Computed values

formula & space group & functional & atomic volume [Å3/atom] & observed \\
\hline
As$_{6}$BGa$_{5}$ & Pm, No. 6 & r2SCAN & 21.1 & - \\
Cu2NiGeS4 & Fmm2 & PBEsol & 17.2 & - \\
AgSi2As3 & Cc & PET-OMAD-S (machine-learned potential) & 22.0 & - \\
HgYb & Pm$\bar{3}$m, No. 221 & PET-OMat-S (machine-learned potential) & 24.5 & volume = 26.05 Å³/atom (diffraction) \\
zinc cyanamide & I$\bar{4}$2d, No. 122 & r2SCAN & 13.1 & volume = 13.16 Å³/atom (293 K, diffraction) \\
Fe$_{4}$S$_{3}$Sb$_{4}$Se & P1, No. 1 & r2SCAN & 16.8 & - \\
Ge$_{2}$La$_{3}$Pt$_{2}$ & Immm, No. 71 & PET-MAD-S 1.6 (machine-learned potential) & 25.3 & - \\
Al$_{3}$As$_{2}$In$_{2}$P$_{3}$ & Imm2, No. 44 & HSE06 & 23.4 & - \\
CSi$_{6}$Sn$_{3}$ & Imm2, No. 44 & PBEsol & 21.5 & - \\
Ag$_{3}$Bi$_{3}$S$_{8}$Zr & R$\bar{3}$m, No. 166 & HSE06 & 23.3 & - \\
Ti6Si2CN2 & C2 & PET-MAD-S 1.6 (machine-learned potential) & 13.0 & - \\
HfNiSi3 & Cmmm & r2SCAN & 14.7 & - \\